SevenNet-0 (machine-learned potential) predicts that rhombohedral yttrium zirconium sulfide (YZrS2) (R-3m) has a volume of 19.5 Å³ per atom.

vdW-DF-cx predicts that orthorhombic tantalum molybdenum sulfide (Ta2MoS8) (Cmmm) has a volume of 25.1 Å³ per atom.

DFT-PBE predicts that orthorhombic Ge2N2O (Imm2) has a volume of 14.3 Å³ per atom. Measurements on Ge2N2O (Cmc21) find a volume of 13.68 Å³/atom (diffraction).

rigid-ion Morse (force field) gives tetragonal calcium titanate (under biaxial strain of +1% in the (001) plane) a volume of 11.4 Å³ per atom. As measured, unstrained CaTiO3 (I4/mcm) has a volume of 11.76 Å³/atom (298 K, diffraction).

DFT-PBEsol predicts that orthorhombic Fe5Co3PtNi intermetallic (Amm2) (under biaxial strain of -2% in the (001) plane) has a volume of 11.2 Å³ per atom.

GFN1-xTB (tight binding) predicts that bcc niobium (pressure: 5 GPa) has a volume of 18.3 Å³ per atom. In experiments on Nb (Im-3m) at ambient pressure, the volume is 18.56 Å³/atom (diffraction).

SCAN predicts that rock-salt indium nitride has a volume of 12.5 Å³ per atom. In experiments on InN (P63mc), the volume is 15.39 Å³/atom (diffraction).

DFT-PBEsol predicts that open-framework silicon (Si24) (Cmcm) (under biaxial strain of +3% in the (100) plane) has a volume of 22.6 Å³ per atom. In the lab, unstrained Si (Fd-3m) shows a volume of 20.02 Å³/atom (298 K, diffraction).